WMoS₂Se₂ [P6̄m2, #187], +3% (0001) biaxial strain / GFN1-xTB (tight binding) (remark: doubtful: it relaxed to a cell whose proportions differ from the given one's by over 8%) / average volume per atom 19.1 Å^3/atom
YS [Fm-3m], on the lattice of LaS / PET-MAD-S 1.6 (machine-learned potential) / K_0 42 GPa; vs observed: unstrained YS (Fm-3m): bulk modulus = 96.95 GPa
SbHF₂ [P4/mmm, #123] / SevenNet-0 (machine-learned potential) / E_f -1.39 eV/atom
Ag₂CoAl [P4/mmm, #123], at p = 4 GPa / EAM (force field) / min. optical phonon freq. at Γ (imag. as negative) 118.9 cm^-1
Li₃Ag₃PAs [P3m1, #156] / LDA / electronic DOS in a window of about ±0.2 eV centered on the Fermi energy 0.052 states/eV per atom
MgZn₂S₂Te [Imm2, #44] / PBEsol+D3 / CBM effective mass 0.16 mₑ
B2 TiCo, uniaxial [111] strain of -2.25%, laterally clamped / AM05 / calculated band-gap energy 0.00 eV; vs observed: unstrained TiCo (Pm-3m): band gap = 0 eV (a metal, no gap)
LiLaSb₂ [P4/nmm, #129], -1.5% (001) biaxial strain / GGA-PBEsol / E_strain 3.273 meV/atom / average of the two in-plane principal stresses (tension taken as positive) -1.605 GPa
NbN [Fm-3m], at 7.5 GPa / GGA-PBE (remark: doubtful) / electronic DOS in a window of about ±0.2 eV centered on the Fermi energy 0.441 states/eV per atom
Li₂FeCoP₂ [P4̄m2, #115] / GGA-PBE / average volume per atom 13.1 Å^3/atom
Pb₆SSe₃Te₂ [P3m1, #156] / GGA-PBEsol / average volume per atom 29.5 Å^3/atom
PdAu [R3̄m, #166], +1.2% [11̄00] uniaxial strain / GGA-PBE / average band velocity magnitude at E_F 4.903 10⁵ m/s / E_strain 0.718 meV/atom / uniaxial stress (tension positive) 1.141 GPa
InGaO₃ [R32, #155], -0.75% (0001) biaxial strain / HSE06@PBE / calculated E_g^dir 3.086 eV; vs observed: unstrained InGaO3 (β-Ga2O3 type, C2/m): band gap = 3.3 eV (approximate)
Ta₃Mo [P4/mmm, #123], biaxially strained by -2.25% in the (001) plane, cell otherwise fixed / EAM (force field) (remark: without LO-TO splitting) / highest Γ-point phonon frequency 217 cm^-1
Ge2BiSbS5 [Cm] / GGA-PBE (remark: doubtful: it includes the strain energy of another functional's geometry) / E_f -0.22 eV/atom
cubic tripotassium bismuthide [Fm3̄m, #225] / GGA-PBEsol / ρ 3.465 g/cc / mean nearest-neighbour distance 3.703 Å / a-axis length 8.552 Å / avg. NN distance at the K site (8 neighbors) 3.703 Å; vs observed: a = 8.805 Å (HT, BiF3 type, phase stable above 673 K); K3Bi (P63/mmc): density = 2.98 g/cm³
Sr₂TaSnO₆ [C2/m, #12] / GGA-PBEsol / electronic DOS in a window of about ±0.2 eV centered on the Fermi energy 0.213 states/eV per atom
Sr₃SnTi₂O₉ [Cmmm, #65], +0.8% (001) biaxial strain / GGA-PBEsol / E_strain 1.600 meV/atom / average of the two in-plane principal stresses (tension taken as positive) 2.839 GPa
AlB2-type holmium diboride, +2% (0001) biaxial strain / LDA / magnetic moment per atom 1.37 μ_B/atom; vs observed: unstrained HoB2 (P6/mmm): saturation moment per atom = 3.003 μB (single crystal, 2 K, SQUID magnetization at 5 T along the easy axis)
Sn₃SSeTe [P3m1, #156] / LDA / average volume per atom 26.1 Å^3/atom
orthorhombic tridymite (silicon(IV) oxide) [C222₁, #20], biaxially strained by +2.4% in the (001) plane, cell otherwise fixed / PBE+D3(BJ) / E_strain 3.984 meV/atom / average of the two in-plane principal stresses (tension taken as positive) 1.884 GPa
Hf3ZrO8 [P-42m] / PET-MAD-S 1.6 (machine-learned potential) / average volume per atom 11.2 Å^3/atom
α-copper indium selenide, -1% (001) biaxial strain / GGA-PBEsol / strain component in the direction normal to (001) 1.322 %
Sr₂LaNbO₆ [Pmm2, #25], -3% (001) biaxial strain / PBE0@PBE / calculated E_g^dir 5.253 eV
NbPt3S6Se2 [P2/m], at 2 GPa / PBE+D3(BJ) (remark: doubtful) / electronic DOS in a window of about ±0.4 eV centered on the Fermi energy 0.367 states/eV per atom
Ta2Rh [I4/mcm] / PET-OMAD-S (machine-learned potential) / E_f -0.30 eV/atom
HfTi₃Si₃Ge [Pm, #6] / rev-vdW-DF2 / electronic DOS in a window of about ±0.2 eV centered on the Fermi energy 0.307 states/eV per atom
ordered Ga₀.₅Al₀.₅P [P4̄m2, #115] / r²SCAN / elastic tensor component C33 139.5 GPa / elastic tensor component C44 69.22 GPa
Ta3Cr3N4 [P4mm] / PET-OMat-S (machine-learned potential) / min. optical phonon freq. at Γ (imag. as negative) 62.15 cm^-1
fcc indium metal / MACE-MPA-0 (machine-learned potential) / average volume per atom 27.2 Å^3/atom; vs observed: In (I4/mmm): volume = 26.02 Å³/atom (diffraction)
MgSc2GeO6 [P21/c], at 10 GPa / MACE-MPA-0 (machine-learned potential) / average volume per atom 9.8 Å^3/atom
CoCr2As2O10 [P21/c] / r²SCAN / magnetic moment per atom 0.07 μ_B/atom